Compound  Space group  Case  Theory  Volume [Å^3/atom]  expt.
MgBe5N4  R3m  -  HSEsol  7.1  -
ordered Ta₀.₄Nb₀.₆Te₂  #164  -  r2SCAN+D4  27.7  -
BiGdBa₂O₆  #225  -  DFT (r2SCAN)  16.3  -
LaFeI5Br  P1  -  r2SCAN+rVV10  39.3  -
Ba3SrTi2Re2O12  P63/mmc  -  DFT (r2SCAN)  13.0  -
TcMo₂O₈  #12  -  r2SCAN+rVV10  13.2  -
TcK₂OCl₄  #123  -  r2SCAN+rVV10  24.0  -
Be₃SiB₂  #115  -  DFT (r2SCAN)  8.6  -
Ca₃AsI₃  #214  -  r2SCAN+rVV10  33.8  -
Ca2FeF6  P-3m1  -  DFT (r2SCAN)  12.5  -
HgBaGeSe₄  #40  -  r2SCAN+rVV10  29.9  volume = 29.65 Å³/atom (153 K, diffraction)
UScBa₂O₆  #225  -  r2SCAN+U  15.4  -
Ir₂BaSb₂  #139  -  r2SCAN+rVV10  24.5  -
β-NaFeO2-type InLiSe₂  -  -  DFT (r2SCAN)  26.4  -
LiLaTe2  Fm-3m  -  DFT-PBE  29.0  -
Li3Pb  Fm-3m  -  DFT-PBE  18.8  volume = 18.69 Å³/atom (diffraction)
Mn₃Sr₄O₉  #174  -  r2SCAN+U  13.8  -
CuB₆S₃  #2  treated as non-magnetic  DFT-PBE  11.5  -
CoLi₂SiO₄  #1  -  r2SCAN+U  10.2  -
MnNi₂Se₂  #71  -  DFT (r2SCAN)  18.3  -
Hg₄AsSeBr  #160  -  r2SCAN+rVV10  30.6  -
MgRb₂Ge₄  #216  -  DFT (r2SCAN)  31.1  -
NiSrF₅  #15  -  r2SCAN+U  15.2  -
HfPb₂O₄  #15  -  DFT-PBE  20.2  -
ZnPrLi₄Sb₃  #160  -  r2SCAN+rVV10  22.2  -
Ga₂CaP₂  #194  -  DFT (r2SCAN)  20.9  -
Fe₂NCl  #33  -  r2SCAN+rVV10  15.3  -
Pt₄SrSi₄  #137  -  DFT (r2SCAN)  17.0  -
cubic perovskite MnRbCl₃  -  -  DFT (r2SCAN)  25.5  -
VAg₃Se₄  #215  -  r2SCAN+rVV10  28.2  -
Ni₂Mg₁₅  #139  -  DFT (r2SCAN)  20.8  -
TiK₂Te₃  #36  -  DFT-PBE  38.7  -